Simulation summary

NbWSi4 (space group F222, orthorhombic) by PBEsol => ΔEf -0.5 eV/atom
B2 MgAu by RPBE => mean atomic volume 19 Å^3/atom [lab value: volume 17.48 Å³/atom (diffraction)]
LiInSe2 (space group Pna2_1, orthorhombic), -3% biaxial strain in the (010) plane, other dimensions held by WC => effective mass of electrons 0.21 m₀
BaSnS2 (space group P2_1/c, monoclinic), +2% uniaxial strain along [010], other dimensions held by r2SCAN+rVV10 => computed direct gap Eg,dir 2.010 eV [lab value: unstrained BaSnS2 (monoclinic, P21/c): band gap 2.4 eV]